| compound | symmetry | functional | result | experiment |
|---|---|---|---|---|
| orthorhombic La2CuScTe5 | #36 | r2SCAN+rVV10 | hole effective mass along a 0.25 m_e; mh* along c 0.73 m_e; m*h,b 1.0 m_e | - |
| ZrTeS4 | P2/m | r2SCAN+rVV10 | B/G 1.51; speed of longitudinal sound waves 4.03 km/s; transverse acoustic velocity 2.39 km/s; average speed of sound 2.64 km/s; Debye temperature 273 K; minimum lattice thermal conductivity 0.59 W m⁻¹ K⁻¹ | - |
| rhombohedral K4Ce3AgS8 | #166 | r2SCAN+rVV10 | magnetization 0.028 T; spin polarisation P(EF) 100 % | - |
| hexagonal Na3P | #185 | DFT (r2SCAN) | atomic volume 23.1 Å3/atom | Na3P (P63/mmc): volume 23.32 Å³/atom (165 K, diffraction) |